First-principles data

compound, symmetry, method, volume [A^3/atom], experiment
BaV(PO4)2, P-1, r2SCAN+U, 13, -
trigonal CdO, "P3m1, No. 156", r2SCAN meta-GGA, 16, CdO (Fm-3m): volume = 12.95 Å³/atom (diffraction)
tetragonal Rb2CuBr7, "I4/mmm, No. 139", r2SCAN+rVV10, 33, -
C14H12Br4, P-1, r2SCAN+rVV10, 12, "volume = 12.28 Å³/atom (100 K, diffraction)"
monoclinic TiV4Mo, "P21/m, No. 11", r2SCAN meta-GGA, 15, -
rhombohedral RbLaTeSe, "R3m, No. 160", r2SCAN+rVV10, 37, -
orthorhombic Zn5Al3, "Cmmm, No. 65", r2SCAN meta-GGA, 15, -
triclinic PbInTiBr6, "P1, No. 1", r2SCAN+U+rVV10, 31, -
tetragonal CoRh2Pt9, "P4/mmm, No. 123", r2SCAN meta-GGA, 15, -
tetragonal Ti5Co4Rh, "P4/mmm, No. 123", r2SCAN meta-GGA, 14, -
Zr5Au3, P4/mmm, r2SCAN meta-GGA, 21, -
tetragonal Cr2Pd9Te, "P4/mmm, No. 123", r2SCAN meta-GGA, 15, -
orthorhombic CaMg2VF8, "Cmmm, No. 65", r2SCAN+U, 12, -
tetragonal Y2HfPt3Si4, "P-4m2, No. 115", r2SCAN meta-GGA, 18, -
Rb2YOs3O12, R-3m, r2SCAN meta-GGA, 16, -
Li6Sn4O11, P-1, r2SCAN meta-GGA, 11, -
cubic Y3Ag3Bi4, "I-43d, No. 220", r2SCAN+rVV10, 26, -
Rb2TiPoS2, Cmcm, r2SCAN+rVV10, 31, -
tetragonal CuMg30VO32, "P4/mmm, No. 123", r2SCAN+U, 9, -
Sr2PaSe4, Pbam, r2SCAN+rVV10, 30, -
Tl3(SeO4)2, R-3m, r2SCAN+rVV10, 16, -
SrCuZn2, R-3m, r2SCAN meta-GGA, 22, -
orthorhombic Y7GaS5, "Cmcm, No. 63", r2SCAN meta-GGA, 23, -
monoclinic Ti4Fe2In5, "P2/m, No. 10", r2SCAN meta-GGA, 18, -
BaZnAm2S5, I4/mcm, r2SCAN meta-GGA, 23, -
tetragonal Sr2Ir4Sn3Bi, "P-4m2, No. 115", r2SCAN meta-GGA, 23, -
hexagonal Ta3ZnC2, "P63/mmc, No. 194", r2SCAN meta-GGA, 13, -
Ti6BP2, P-62m, r2SCAN meta-GGA, 14, -
Ba3Rh4Zn4, I-43m, r2SCAN meta-GGA, 22, -
orthorhombic RhZn3, "Pmmn, No. 59", r2SCAN meta-GGA, 13, -
tetragonal CaPdN, "P42/mmc, No. 131", r2SCAN meta-GGA, 17, -
orthorhombic Ti5Rh6Cu, "Immm, No. 71", r2SCAN meta-GGA, 14, -